crystal & space group & case & method & remark & result & measured \\
\hline
Hf$_{2}$Pt$_{2}$S$_{3}$Se$_{5}$ & - & neutral $\mathrm{S_{Pt}}$ in a sheet, cell size N$_{atoms}$ = 36 & HISS & - & theoretical widest gap near the Fermi level 1.686 eV; theoretical gap between filled and empty levels 1.686 eV & - \\
Mg3Pb5S8 & Amm2 & Bi substituting for Mg (site 1 of 2), 1 in 6 & DFT-HSE06 & - & theoretical widest gap near the Fermi level 1.364 eV; theoretical gap between filled and empty levels 0.000 eV & - \\
Hg$_{2}$Zn$_{2}$S$_{3}$Se & Pm & neutral $\mathrm{Hg_{Zn}}$ (next to 2 S and 2 Se), cell size N$_{atoms}$ = 32 & DFT-HSE06 & - & theoretical widest gap near the Fermi level 1.180 eV; theoretical gap between filled and empty levels 1.180 eV & - \\
NbSeI$_{3}$ & C2/c & $\mathrm{Sb_{Se}}$, site fraction 1/8 & r²SCAN+D3(BJ)-ATM & - & theoretical widest gap near the Fermi level 0.516 eV; theoretical gap between filled and empty levels 0.516 eV & - \\
CsRbTl$_{2}$I$_{4}$ & P2/m & $\mathrm{Hg_{Tl}}$ (site 1 of 2), site fraction 1/8 & DFT-HSE06 & - & theoretical widest gap near the Fermi level 2.082 eV; theoretical gap between filled and empty levels 0.819 eV; net spin moment of the cell 1 μB; largest spin moment on one atom 0.480 μB & - \\
TiS$_{2}$ & I4/m & neutral $\mathrm{Va_{S}}$ (site 2 of 2), cell size N$_{atoms}$ = 36 & DD-PBE0 & doubtful: the moment doesn't fit the electron count, so bands are partly filled on this k-mesh & theoretical widest gap near the Fermi level 0.584 eV; theoretical gap between filled and empty levels 0.000 eV; net spin moment of the cell 1 μB; largest spin moment on one atom 0.382 μB & undoped TiS2 (C6 (CdI2 type), P-3m1): optical gap 0.7 eV (298 K, near-stoichiometric, slightly Ti-rich) \\
RbIrTe$_{2}$ & R-3m & $\mathrm{Co_{Ir}}$, site fraction 1/7 & revPBE0 & - & theoretical widest gap near the Fermi level 2.087 eV; theoretical gap between filled and empty levels 2.087 eV & - \\
Ge$_{8}$SSe$_{3}$Te$_{4}$ & Pm & $\mathrm{P_{Te}}$ (site 4 of 4), site fraction 1/8 & DFT-HSE06 & - & theoretical widest gap near the Fermi level 0.569 eV; theoretical gap between filled and empty levels 0.000 eV & - \\
Bi$_{2}$WO$_{6}$ & P4$_{2}$/mnm & - & DFT-HSE06 & - & theoretical widest gap near the Fermi level 2.380 eV; theoretical gap between filled and empty levels 2.380 eV & - \\
ScBiFe$_{2}$O$_{6}$ & Amm2 & neutral $\mathrm{Va_{O}}$ (next to 2 Fe and 1 Sc), cell size N$_{atoms}$ = 30 & DFT-HSE06 & not the ground state & theoretical widest gap near the Fermi level 2.363 eV; theoretical gap between filled and empty levels 2.363 eV; net spin moment of the cell 28 μB; largest spin moment on one atom 3.956 μB & - \\
α-GeS & - & - & DD-RSH-CAM & - & theoretical widest gap near the Fermi level 1.839 eV; theoretical gap between filled and empty levels 1.839 eV & band gap 1.7 eV (orthorhombic distorted rocksalt) \\
Hf$_{4}$SSe$_{6}$Te & Cm & neutral $\mathrm{Va_{Hf}}$ (next to 2 S, 2 Se and 2 Te), cell size N$_{atoms}$ = 36 & r²SCAN+D3(BJ) & - & theoretical widest gap near the Fermi level 0.284 eV; theoretical gap between filled and empty levels 0.000 eV & - \\
ZrSSe & P3m1 & - & HSE06+D3(BJ) & - & theoretical widest gap near the Fermi level 0.954 eV; theoretical gap between filled and empty levels 0.954 eV & ZrSSe (P-3m1): band gap 1.46 eV (single crystal, n-type, approximate) \\
BaZrO3 & I4/mcm & - & DFT-HSE06 & doubtful & theoretical widest gap near the Fermi level 4.712 eV; theoretical gap between filled and empty levels 4.712 eV & BaZrO3 (Pm-3m): band gap 4.97 eV (powder, 295 K, diffuse reflectance) \\
Ta$_{2}$O$_{5}$ & Cmmm & $\mathrm{C_{O}}$ (site 1 of 3), site fraction 1/20 & DFT-HSE06 & - & theoretical widest gap near the Fermi level 2.104 eV; theoretical gap between filled and empty levels 2.104 eV; net spin moment of the cell 2 μB; largest spin moment on one atom 1.082 μB & undoped Ta2O5 (Amm2): band gap 4.0 eV (powder, diffuse reflectance) \\
Ca2MgO3 & P-3m1 & Ga substituting for Mg, 1 in 4 & LMBJ & - & theoretical widest gap near the Fermi level 3.644 eV; theoretical gap between filled and empty levels 0.895 eV & - \\